DFT results

## Ge₃Si₂ (R3̄m), biaxially strained by +3% in the (0001) plane
PET-OMAD-S (machine-learned potential) results
remark: without LO-TO splitting
highest-frequency Γ mode without LO–TO splitting: 437 cm^-1

## titanium gold boride (Ti₂AuB₂) (Cmmm)
r2SCAN+SOC results
DOS within ~0.2 eV of E_F: 0.362 states/eV per atom

## PtPd₅ intermetallic (P6̄m2), in the PtAg₅ lattice
DFT-LDA results
DOS within ~0.2 eV of E_F: 2.549 states/eV per atom

## indium gallium zinc oxide (InGaZnO₄) (R3m), [0001] axis strained uniaxially by -2%
r2SCAN meta-GGA results
cell length a: 3.333 Å
unit-cell edge length c: 25.25 Å
density: 6.440 g/cm3
average nearest-neighbour interatomic distance: 1.972 Å
minimum first-shell distance around Ga: 1.923 Å
maximum first-shell bond length around gallium: 1.945 Å
observed: InGaZnO4 (amorphous): density 5.9 g/cm³ (film, X-ray reflectivity)

## Cs₂TaOBr₅ (I4mm)
DFT-LDA results
cell volume per atom: 29.7 Å³/atom

## CsRbLiRhBr₆ (P3m1)
DFT (PBEsol) results
remark: without LO-TO splitting
highest-frequency Γ mode without LO–TO splitting: 290 cm^-1

## Ti₂MoSn intermetallic (Ama2)
DFT (PBEsol) results
bulk modulus B_0: 157 GPa

## GeSi₃ (P4̄m2), [100]–[001] shear strain: +3%
r2SCAN meta-GGA results
average nearest-neighbour interatomic distance: 2.357 Å
minimum first-shell distance around Ge: 2.378 Å
maximum first-shell bond length around germanium: 2.411 Å

## Sr2TeCl2 (P-3m1)
DFT (PBEsol) results
conduction-band effective mass: 0.50 m0

## barium iridium zinc nitride (Ba₂IrZnN) (P4/mmm)
r2SCAN meta-GGA results
cell volume per atom: 25.4 Å³/atom

## AgIn₂Sn₂ intermetallic (Fmm2)
DFT (PBEsol) results
DOS within ~0.4 eV of E_F: 0.444 states/eV per atom

## lead hafnium zirconium oxide (Pb₃Hf₂ZrO₉) (P3m1)
HSE06 hybrid DFT results
density: 9.259 g/cm3
average nearest-neighbour interatomic distance: 2.105 Å
cell length a: 5.868 Å
unit-cell edge length c: 7.301 Å
mean Zr-site bond distance (CN = 6): 2.106 Å

## strontium tin hydride (SrSnH₆) (Fm3̄m)
DFT (PBEsol) results
remark: without LO-TO splitting
highest-frequency Γ mode without LO–TO splitting: 1784 cm^-1

## Mg3CdTe2S2 (Cmm2)
DFT (PBEsol) results
conduction-band effective mass: 0.20 m0

## HgZn₃STe₃ (R3m)
HISS results
computed energy gap: 0.87 eV

## barium lanthanum ruthenium oxide (Ba₂LaRuO₆) (R3̄), [112̄0] axis strained uniaxially by -2%
WC results
remark: not the ground state
largest atomic spin magnetic moment: 1.856 μ_B
observed: unstrained Ba2LaRuO6 (P-1): ordered moment 1.96 μB (powder, for Ru, neutron diffraction)